First-principles data

Pt2PdGa [Fmmm, no. 69] was studied in r2SCAN, where its λ_ep equals 0.363 and its electronic mean free path at T = 300 K equals 5.981 nm. Mo6PtCu [Pm-3, no. 200] was studied in r2SCAN, where its λ_ep equals 0.577 and its electronic mean free path at T = 300 K equals 3.400 nm. TaRuRhCu [Pmmm] was studied in r2SCAN, where its λ_ep equals 0.415 and its electronic mean free path at T = 300 K equals 4.368 nm. beta-tin [I41/amd, no. 141] ((100) in-plane biaxial strain of +2.4%, no out-of-plane cell relaxation) was studied in r2SCAN, where its λ_ep equals 1.110 and its electronic mean free path at T = 300 K equals 6.154 nm. When unstrained Sn (I41/amd) is measured, the electron–phonon coupling constant is 0.72 (tunnelling). La2Ir2Ni [Immm] was studied in r2SCAN, where its λ_ep equals 0.335 and its electronic mean free path at T = 300 K equals 6.617 nm. Within r2SCAN, ZrTaGa [Imma, no. 74] is found to have a λ_ep of 0.603 and an electronic mean free path at T = 300 K of 2.870 nm. Within PBEsol, CsCl-type RuSi [Pm-3m] is found to have a λ_ep of 0.138 and an electronic mean free path at T = 300 K of 44.22 nm. Nb2TiMo [C2/m, no. 12] was studied in r2SCAN, where its λ_ep equals 1.095 and its electronic mean free path at T = 300 K equals 2.706 nm. Experimentally, Nb2TiMo (alloy, Im-3m) has an electron–phonon coupling constant of 0.55 (by McMillan's formula, McMillan formula from Tc and Debye temperature). NiCu2Al3 [Cmmm, no. 65] was studied in r2SCAN, where its λ_ep equals 0.217 and its electronic mean free path at T = 300 K equals 25.22 nm. Ti6C5 [C2/m] was studied in r2SCAN, where its λ_ep equals 0.231 and its electronic mean free path at T = 300 K equals 12.02 nm. Within r2SCAN, Mo3Sn [Pm-3n, no. 223] (cell parameters taken from Mo3Al) is found to have a λ_ep of 0.397 and an electronic mean free path at T = 300 K of 7.591 nm. Within PBEsol, ZnAg3 [Pmmm, no. 47] (cell parameters taken from MgAg3) is found to have a λ_ep of 0.343 and an electronic mean free path at T = 300 K of 17.14 nm. Within r2SCAN, MoCu [P21/m, no. 11] (cell parameters taken from MoAg) is found to have a λ_ep of 0.582 and an electronic mean free path at T = 300 K of 4.340 nm. RhAl (rhodium aluminide) [P2/m, no. 10] was studied in r2SCAN, where its λ_ep equals 0.398 and its electronic mean free path at T = 300 K equals 7.025 nm. Within PBEsol, LaYCuZn [F-43m, no. 216] (cell parameters taken from LaYAgZn) is found to have a λ_ep of 0.848 and an electronic mean free path at T = 300 K of 2.110 nm. BaCa2Mg [Fm-3m, no. 225] was studied in PBEsol (remark: doubtful: two programs disagree under PBEsol), where its λ_ep equals 0.214. Within PBEsol, La2PdPt [Amm2, no. 38] (cell parameters taken from La2PdCu) is found to have a λ_ep of 0.393 and an electronic mean free path at T = 300 K of 6.727 nm. LaRhPt [Imma, no. 74] was studied in r2SCAN, where its λ_ep equals 0.499 and its electronic mean free path at T = 300 K equals 3.620 nm. Ti3Nb3Ir2 [Pmm2, no. 25] was studied in r2SCAN, where its λ_ep equals 0.482 and its electronic mean free path at T = 300 K equals 3.520 nm. PtPdIn [C2/m, no. 12] was studied in r2SCAN, where its λ_ep equals 0.192 and its electronic mean free path at T = 300 K equals 18.12 nm. Ba2ZnSbO6 [Fm-3m, no. 225] was studied in PBEsol (remark: doubtful), where its λ_ep equals 0.396 and its electronic mean free path at T = 300 K equals 1.901 nm. Within PBEsol, RuB2-type osmium diboride (under 6 GPa pressure) is found to have a λ_ep of 0.456 and an electronic mean free path at T = 300 K of 7.001 nm. In experiments on OsB2 (orthorhombic, Pmmn) at ambient pressure, the electron–phonon coupling constant is 0.41 (ceramic, by McMillan's formula, heat capacity and Tc). Within PBEsol, Ti6PtAu [Pm-3, no. 200] is found to have a λ_ep of 0.404 and an electronic mean free path at T = 300 K of 3.168 nm. Nb2TaMo [C2/m, no. 12] was studied in r2SCAN, where its λ_ep equals 0.816 and its electronic mean free path at T = 300 K equals 4.790 nm.